[r²SCAN+U] Ta2CeRbO7 (space group No. 123): mean atomic volume = 15.3 Å3/atom
[r2SCAN meta-GGA] AgPd2V (space group No. 123): mean atomic volume = 15.3 Å3/atom
[r2SCAN meta-GGA] Al2Au3Ti4 (space group No. 12): mean atomic volume = 16.6 Å3/atom
[r2SCAN meta-GGA] Zr2Ni4Al3 (space group Cmce): mean atomic volume = 14.4 Å3/atom
[r2SCAN meta-GGA] Fe2Ni8Si (space group C2/m): mean atomic volume = 10.8 Å3/atom
[r2SCAN meta-GGA] Zn3AgSc4 (space group No. 166): mean atomic volume = 18.9 Å3/atom
[r2SCAN meta-GGA] La3Ni2Ga3 (space group C2/m): mean atomic volume = 22.3 Å3/atom
[r²SCAN+rVV10] Bi4PaLaSr2 (space group No. 10): mean atomic volume = 36.2 Å3/atom
[r2SCAN meta-GGA] HfPuSr2N4 (space group No. 10): mean atomic volume = 15.3 Å3/atom
[r2SCAN meta-GGA] FeB-type YNi (space group Pnma): mean atomic volume = 20.1 Å3/atom; vs experimental value: volume = 20.34 Å³/atom (diffraction)
[r2SCAN meta-GGA] Al5Fe9La6 (space group No. 140): mean atomic volume = 20.7 Å3/atom
[r2SCAN meta-GGA] Sr6AgAu5 (space group Cmmm): mean atomic volume = 27.9 Å3/atom
[r²SCAN+rVV10] CsYP2Se5S2 (space group C2): mean atomic volume = 29.7 Å3/atom
[r2SCAN meta-GGA] NbCuS3 (space group No. 63): mean atomic volume = 16.6 Å3/atom
[r2SCAN meta-GGA] Fr2AmF7 (space group C2/c): mean atomic volume = 18.8 Å3/atom
[r2SCAN meta-GGA] Sn3Hf5 (space group No. 193): mean atomic volume = 21.8 Å3/atom; vs experimental value: volume = 21.79 Å³/atom (diffraction)
[r2SCAN meta-GGA] V2Te3 (space group No. 167): mean atomic volume = 25.2 Å3/atom
[r2SCAN meta-GGA] AlCrNb (space group No. 38): mean atomic volume = 15.2 Å3/atom
[r2SCAN meta-GGA] Ag2LaCa (space group No. 123): mean atomic volume = 26.4 Å3/atom
[r2SCAN meta-GGA] Hf2C (space group No. 164): mean atomic volume = 16.5 Å3/atom
[r2SCAN meta-GGA] Mo2RuSe4 (space group No. 1): mean atomic volume = 21.7 Å3/atom
[r2SCAN meta-GGA] GaPt9Cr2 (space group No. 123): mean atomic volume = 14.8 Å3/atom
[r²SCAN+rVV10] CeLaI5 (space group No. 11): mean atomic volume = 40.0 Å3/atom
[r²SCAN+U] RhFeCa2O6 (space group No. 2): mean atomic volume = 11.3 Å3/atom